Computed values

Hf3TaAl2C2 [P3m1] / PET-MAD-S 1.6 (machine-learned potential) / shear modulus (VRH average) 113.1 GPa / VRH Young's modulus 267.5 GPa / c$_{11}$ 289.0 GPa / c$_{12}$ 53.80 GPa / c$_{13}$ 81.91 GPa / c$_{33}$ 250.6 GPa
Nb2GaSb3 [P-4m2] / DFT-HSE06 / calculated VBM–CBM gap 0.0 eV
Y-Sc-Cu compound YScCu [I4mm, #107] / SevenNet-l3i5 (machine-learned potential) / cell volume per atom 23 A^3/atom
barium peroxide [Cmcm, #63], uniaxial [010] strain of -2.4% / GAM / cell volume per atom 21 A^3/atom; vs experimental value: unstrained BaO2 (I4/mmm): volume = 16.33 Å³/atom (diffraction)